Simulation summary

Task: estimate the SevenNet-l3i5 (machine-learned potential) result for LiAg2AsO4 (I-42m).
Answer: energy of formation -1.0 eV/atom

Q: What does DFT-PBE give for Mn2Pd3Si2 (Pbam)?
A: The energy of formation is -0.3 eV/atom.

Q: What does r2SCAN+D3(BJ) give for NbReS4 (P-6m2)?
A: The energy of formation is -0.9 eV/atom.

Q: What does DFT-PBEsol give for Zn2SSe (R-3m) (remark: doubtful: it includes the strain energy of another functional's geometry)?
A: The energy of formation is -0.5 eV/atom.

Q: What does SevenNet-l3i5 (machine-learned potential) give for ZrTi4V2N7 (R3m)?
A: The energy of formation is -1.5 eV/atom.

Task: estimate the DFT-PBEsol result for Pb3ZnS3Se (Pm).
Answer: energy of formation -0.4 eV/atom

Q: What does DFT-PBEsol give for W3Ge2Si4 (Cm) (remark: doubtful: it includes the strain energy of another functional's geometry)?
A: The energy of formation is -0.3 eV/atom.

Q: What does PBE+D3(BJ) give for Be2AsI (P3m1)?
A: The energy of formation is -0.1 eV/atom.

Q: What does DFT (LDA) give for ZnSiO3 (R32)?
A: The energy of formation is -2.4 eV/atom.
Measurements on ZnSiO3 (phase not stated) find a formation enthalpy of -1260 kJ/mol (298 K).

Task: estimate the PET-OMat-S (machine-learned potential) result for GeSi3C3Sn (P3m1).
Answer: energy of formation 0.3 eV/atom

Q: What does DFT-PBEsol give for Cd2HfGeO6 (R3)?
A: The energy of formation is -2.0 eV/atom.

Task: estimate the DFT-PBEsol result for Ag3NO4 (P-43n).
Answer: energy of formation -0.1 eV/atom

Task: estimate the DFT (r2SCAN) result for CSi5 (P3m1).
Answer: energy of formation 0.3 eV/atom

Q: What does DFT-PBEsol give for KYCrO3 (Imm2) (remark: not the ground state)?
A: The energy of formation is -2.2 eV/atom.

Q: What does PET-OMat-S (machine-learned potential) give for PdAuSn8 (C222)?
A: The energy of formation is -0.2 eV/atom.

Task: estimate the DFT-PBEsol result for monoclinic HfO2 (P21/c) (remark: doubtful: it includes the strain energy of another functional's geometry).
Answer: energy of formation -3.7 eV/atom
When it is measured, the formation enthalpy is -3.955 eV/atom (298 K, Barin thermochemical tables).